Formula  Space group  System  Method  Remark  Result  experimental value
tetragonal Mg1 Nb2 O6  P4₂/mnm  non-spin-polarized  DFT (r2SCAN)  -  atomic volume 11.4 A^3/atom  Mg1 Nb2 O6 (Pbcn): volume 11.31 Å³/atom (diffraction)
ScCd2Sn  P4/mmm  -  r2SCAN+rVV10  -  B0 75 GPa  -
tetragonal Ag1 Cu2 Ir1  P4/nmm  -  DFT (r2SCAN)  -  magnetization M 0.00 μB per atom  -
tetragonal Ge4 Mn3 Mo1 Sm2  P4̄m2  -  DFT (r2SCAN)  -  atomic volume 18.7 A^3/atom  -
orthorhombic Mg1 Na2 Pb1 (311)  Cmcm  -  DFT (r2SCAN)  -  γ_surf 0.44 J m⁻²  -
rhombohedral As2 Ga2 O7 Sr1  R32  -  DFT (r2SCAN)  -  B0 68 GPa  -
trigonal TbH₃  -  -  DFT (r2SCAN)  4f moments left out  magnetization M 0.00 μB per atom  -
tetragonal Be1 Mn1 Pd1  P4/mmm  -  DFT (r2SCAN)  -  shear modulus of elasticity 81 GPa; E 202 GPa  -
orthorhombic Ca1 Ni3 Se4  Imm2  -  DFT (r2SCAN)  -  atomic volume 18.7 A^3/atom  -
hexagonal Ca1 Ga2 P2  P6₃/mmc  -  a fit to the RPA's screening (on r2SCAN's bands)  -  screening parameter 1.24 Å⁻¹  -
monoclinic Ni2 O7 V2  C2/c  -  r2SCAN+U  -  max. AM spin splitting 0.21 eV; mean altermagnetic band splitting 0.048 eV; E(lowest non-altermagnetic order) − E(lowest altermagnetic order) 1.1 meV per magnetic atom  -
monoclinic Na1 O6 V3  P2₁/c  -  DFT (r2SCAN)  -  heat of formation -2.59 eV atom⁻¹  -
tetragonal Al1 Cu1 Mg2 Te4  I4̄2m  -  r2SCAN+rVV10  -  magnetization M 0.00 μB per atom  -
BiPd2ZrS6  P-3m1  -  r2SCAN+rVV10  the magnetic order is undecided  magnetization M 0.05 μB per atom  -
tetragonal Mn1 N4 Ni1 Ti2  P4/mmm  -  DFT (r2SCAN)  -  magnetization M 0.00 μB per atom  -
hexagonal Be1 Se1  P6₃/mmc  -  DFT (r2SCAN)  -  density 4.92 g/cm³; decomposition energy ΔEd (compound minus competing phases) 565 meV per atom; cohesive energy 3.54 eV atom⁻¹  Be1 Se1 (F-43m): cohesive energy 725 kJ/mol (heats of formation); Be1 Se1 (sphalerite, F-43m): density 4.315 g/cm³